DFT results

InGa4AsP4 (space group I-4); GFN1-xTB (tight binding); bulk modulus 70 GPa
ordered Ta0.5Nb0.5Te4 (space group P422); r²SCAN; bulk modulus 39 GPa
LiCuIn2Te4 (space group I-4); PBEsol; bulk modulus 37 GPa
Au (gold); EAM (force field); bulk modulus 167 GPa [experimental value: bulk modulus 167 GPa]
Ru2NbVO8 (space group Immm); SevenNet-0 (machine-learned potential); bulk modulus 192 GPa
Zr2TiSiO8 (space group I-4m2); MACE-MPA-0 (machine-learned potential); bulk modulus 194 GPa
ThP2 (space group Pnma); PET-OMat-S (machine-learned potential); bulk modulus 98 GPa
MoReS4 (space group Pm); PBE+D3(BJ); bulk modulus 56 GPa
In3PSb2 (space group Imm2); SevenNet-0 (machine-learned potential); bulk modulus 39 GPa
Ag3Pd (space group Pm-3m); EAM (force field); bulk modulus 112 GPa
Ca2SiCO6 (space group R32); PBEsol+D3; bulk modulus 79 GPa
Fe2CoPd (space group P4/mmm); PBEsol; bulk modulus 193 GPa
Rb4PdPtC4 (space group C2/m); PBEsol; bulk modulus 38 GPa
In4Te2SeS (space group Pm); PBE+D3(BJ); bulk modulus 25 GPa
YScInAlN4 (space group Pm); PET-MAD-S 1.6 (machine-learned potential); bulk modulus 193 GPa
Al2GaF9 (space group P-3m1); SevenNet-0 (machine-learned potential); bulk modulus 114 GPa
ordered AlAs0.75P0.25 (space group P-43m); GFN1-xTB (tight binding); bulk modulus 69 GPa
perovskite MgGeO3 (space group Pnma); rigid-ion Morse (force field); bulk modulus 219 GPa [experimental value: bulk modulus 229 GPa (perovskite)]
ordered In0.75Ga0.25Se (space group P2_1/m); PET-OMat-S+D3(BJ) (machine-learned potential); bulk modulus 29 GPa
Mo (space group Im-3m); optB88-vdW; bulk modulus 262 GPa [experimental value: bulk modulus 273 GPa (bcc, powder, 300 K, synchrotron XRD in diamond anvil cell)]
CsRbGa2S4 (space group C2); PBE; bulk modulus 14 GPa
CsNiCl3 (cesium nickel chloride) (space group P6_3/mmc); r2SCAN+rVV10; bulk modulus 23 GPa [experimental value: bulk modulus 22 GPa (295 K, from ultrasonic elastic constants)]
In2GaAlSb4 (space group P-4m2); PBEsol; bulk modulus 46 GPa
InBGaAl2P5 (space group R3m); PET-MAD-S 1.6 (machine-learned potential); bulk modulus 85 GPa
ordered Pt2Ge0.5Si0.5 (space group C2/m); PBEsol; bulk modulus 216 GPa
Li2Zn3Te4 (space group P-43m); PBEsol; bulk modulus 37 GPa
L12 TiNi3 (space group Pm-3m); PBE; bulk modulus 190 GPa
GeSi2C2Sn (space group P3m1); LDA; bulk modulus 125 GPa
Zr3TiGaAl3 (space group Pm); MACE-MPA-0 (machine-learned potential); bulk modulus 108 GPa
MgHgZn2S4 (space group P3m1); PET-OMat-S (machine-learned potential); bulk modulus 59 GPa
Zr2Sn2S5Se3 (space group Pm); PET-OMAD-S+D3(BJ) (machine-learned potential); bulk modulus 44 GPa
LiCuAgTeS3I (space group P1); SevenNet-0 (machine-learned potential); bulk modulus 27 GPa